MACE-MPA-0 (machine-learned potential) gives NiPtAl2 (I-4m2) a shear modulus (Hill average) of 30.59 GPa, a Young's modulus (Hill average) of 86.80 GPa, an elastic constant C11 of 211.3 GPa, an elastic constant C12 of 209.7 GPa, an elastic constant C13 of 124.2 GPa and an elastic constant C33 of 265.9 GPa.

PET-OMat-S (machine-learned potential) predicts that Cu7 Ru1 (Fm-3m) has a lowest optical phonon at the zone centre (negative if imaginary) of 97.31 cm⁻¹.

DD-r2SCANH gives antifluorite Rb2O (Fm-3m) a calculated band gap of 3.79 eV.

DFT (r2SCAN) gives HfSi5C6 (R3) (-3% biaxial strain in the (0001) plane) (remark: without LO-TO splitting) a highest zone-center phonon frequency of 929 cm-1.

revTPSS predicts that C1 O1 Zr2 (R3m) has a formation energy of -1.87 eV/atom.

PET-OMat-S (machine-learned potential) gives Ba1 Br4 I4 Sr3 (I4mm) a highest zone-centre vibration of the computed cell of 140.8 cm⁻¹.

DFT-PBEsol gives dimagnesium titanate (P-3m1) ([1-100], [0001] shear strain component = +3%) a static dielectric constant of 10.0. In the lab, unstrained Mg2TiO4 (Fd-3m) shows a static permittivity of 14.2 (ceramic, at microwave frequency).

DFT (r2SCAN) predicts that RbZnAuS2 (Cmme) (remark: without LO-TO splitting) has a highest zone-center phonon frequency of 335 cm-1.

DFT (r2SCAN) predicts that Ba2 Lu2 O5 (P4/mmm) (-3% equibiaxial strain in (001)) has a lattice constant a of 4.178 Å, a lattice constant c of 8.588 Å, a density of 7.804 g/cm³, a mean distance to the nearest neighbour of 2.275 Å, a shortest distance from Ba to its first shell of neighbours of 2.758 Å and a longest distance from Ba to its first shell of neighbours of 3.253 Å.

DFT (r2SCAN) predicts that cubic SrF2 (Fm-3m) has a lowest optical phonon at the zone centre (negative if imaginary) of 224.6 cm⁻¹.

DFT-PBEsol predicts that C3 Ta1 Ti2 W3 (P3m1) has a density of states within about 0.2 eV of the Fermi level of 0.444 states/eV per atom.

DFT (LDA) gives platinum(IV) sulfide (Fd-3m) a volume of 19.9 Å³/atom. Measurements on PtS2 (P-3m1) find a volume of 18.26 Å³/atom (diffraction).

DFT-PBEsol gives Y2BiO2 (I4/mmm) (+2.4% biaxial strain in the (100) plane, other dimensions held) a density of states within about 0.2 eV of the Fermi level of 0.123 states/eV per atom and a mean in-plane stress, positive in tension of 3.414 GPa.

SCAN gives TiMnRhSi (F-43m) a mean electron effective mass of 0.54 m_e.

HISS predicts that Ba1 Ca1 Ga4 O8 (Imm2) (at p = 5 GPa) has a calculated smallest direct gap of 6.021 eV.

DFT (r2SCAN) predicts that SrCaAg2 (Fm-3m) has a phonon-limited resistivity at 300 K of 15.3 μΩ cm.

PET-OMAD-S (machine-learned potential) gives Au1 Ta4 (I4/m) (-1% equibiaxial strain in (110)) an energy relative to the unstrained cell of 2.426 meV/atom and a mean in-plane stress, positive in tension of -2.228 GPa.

DFT-PBEsol gives O8 Sn3 Ti1 (C222) a volume of 13.2 Å³/atom.

DFT-PBEsol predicts that Ag2 Ca1 Se4 (I41/a) has a volume of 23.9 Å³/atom.

DFT (r2SCAN) predicts that Ni2 Sn1 Zr2 (Cmmm) (-0.75% equibiaxial strain in (010)) has a lattice constant a of 3.992 Å, a lattice constant b of 13.21 Å, a lattice constant c of 3.296 Å, a density of 8.000 g/cm³, a mean distance to the nearest neighbour of 2.573 Å and a shortest distance from Ni to its first shell of neighbours of 2.450 Å.

DFT (r2SCAN) predicts that TiMoGe2Si2 (Amm2) (+2% uniaxial strain along [001]) has a lattice constant a of 4.597 Å, a lattice constant b of 4.626 Å, a lattice constant c of 8.294 Å, a density of 6.501 g/cm³, a mean distance to the nearest neighbour of 2.666 Å and a shortest distance from Si to its first shell of neighbours of 2.661 Å.

PET-OMat-S (machine-learned potential) predicts that Ta6NiPt3 (Amm2) (+0.75% biaxial strain in the (100) plane) has a lowest optical phonon at the zone centre (negative if imaginary) of 45.45 cm⁻¹.

DFT-PBEsol gives Cl6 Cs2 K1 Rh1 (Fm-3m) a formation energy of -1.55 eV/atom.

DFT-PBEsol predicts that Mg3 Rh1 Sc4 (P4/mmm) has an elastic Debye temperature of 303.0 K.

DFT-PBEsol gives BaSrCa2O2Te2 (P3m1) a volume of 28.5 Å³/atom.

DFT (r2SCAN) gives C2 Si1 V1 (R3m) a formation energy of -0.04 eV/atom.

PET-OMAD-S (machine-learned potential) predicts that zinc-blende Si0.5Ge0.5 has a volume of 21.2 Å³/atom.

hybrid DFT (HSE06) predicts that double perovskite barium indium tantalate has a formation energy of -2.77 eV/atom.

MS-PBEl predicts that Pt1 V6 Zn1 (Pm-3) (remark: doubtful: the average over energy may be far from the value at the Fermi level itself, and can even change the other way) has a density of states within about 0.2 eV of the Fermi level of 1.129 states/eV per atom.

hybrid DFT (HSE06) predicts that aluminum trichloride (R-3c) has a formation energy of -1.49 eV/atom. As measured, AlCl3 (C2/m) has a formation enthalpy of -704.2 kJ/mol (298.15 K).

DFT (r2SCAN) gives Pt1 Ru1 W2 (P4/mmm) (remark: without LO-TO splitting) a highest zone-center phonon frequency of 215 cm-1.

hybrid DFT (HSE06) gives Ca1 H1 Sb1 Zn1 (R-3m) a calculated smallest direct gap of 2.272 eV.